DFT results

[DFT (LDA)] Se₂Zr (P3̄m1), at 3 gigapascals: B0 = 58 GPa
[DFT (LDA)] Fe₄N (Pm3̄m): B0 = 276 GPa [experiment: bulk modulus = 155 GPa (high-pressure X-ray diffraction at room temperature)]
[DFT (PBE)] MgO₂Zn (Pmm2): B0 = 117 GPa
[DFT (PBEsol)] Cd₄SeTe₃ (P4̄m2): B0 = 44 GPa
[DFT (r2SCAN)] Sc (Im3̄m): B0 = 55 GPa [experiment: Sc (hexagonal, P63/mmc): bulk modulus = 56.6 GPa]
[PET-OMat-S+D3(BJ) (machine-learned potential)] GaLaN₇Sc₅ (Cm): B0 = 172 GPa
[PET-MAD-S 1.6 (machine-learned potential)] AlAsB₂P₂ (P3m1): B0 = 111 GPa
[PET-OMat-S (machine-learned potential)] Co₄Fe₂GeIn (P4/nmm): B0 = 169 GPa
[PBE+D3(BJ)] MoS₄Ta (P6̄m2): B0 = 61 GPa
[PET-OMat-S (machine-learned potential)] AlCoCu₂ (Immm): B0 = 150 GPa
[r2SCAN+D3(BJ)] O₃P₂ (Fd3̄m): B0 = 9 GPa
[MACE-MPA-0 (machine-learned potential)] LaFePtGa2 (I-4m2): B0 = 79 GPa